Cu1 S1 (F-43m, cubic) by DFT (r2SCAN) -> bulk modulus K 93 GPa
Se1 Te1 Zn2 (P3m1, trigonal) by Stillinger-Weber (force field) -> shear modulus (VRH average) 32.73 GPa, Young's modulus E in the Hill approximation 86.16 GPa, elastic constant C11 132.4 GPa, elastic constant C12 63.30 GPa, elastic constant C13 49.15 GPa, elastic constant C33 118.8 GPa
Ag1 Pd1 (P3m1, trigonal), +1.2% biaxial strain in the (11-20) plane by EAM (force field) -> V/N 16.0 Å^3/atom
C2 Si1 Ti1 (P63mc, hexagonal), +2% biaxial strain in the (0001) plane by DFT (PBE) -> ε⊥ (normal to the (0001) plane) -1.890 %
C2 I2 La1 Y1 (Cm, monoclinic), +3.6% biaxial strain in the (001) plane by PBE+D3(BJ) -> longest center-to-vertex distance in the La coordination polyhedron 2.911 Å, ε⊥ (normal to the (001) plane) -2.334 %
Bi1 Ca2 O6 Ta1 (P4/mmm, tetragonal) by PET-OMat-S (machine-learned potential) -> V/N 15.3 Å^3/atom
Y1 Zn1 (R-3m, rhombohedral) by DFT (LDA) -> bulk modulus K 52 GPa [experiment: Y1 Zn1 (Pm-3m): bulk modulus = 64.2 GPa (single crystal, from single-crystal elastic constants)]
Sn3GeO4 (Cm) by rev-vdW-DF2 -> lattice parameter a 5.375 Å, b 5.369 Å, cell parameter along the c axis 9.460 Å, mass per unit volume 5.995 g/cc, mean distance to the closest neighbouring atom 2.147 Å, conventional-cell β 90.14 deg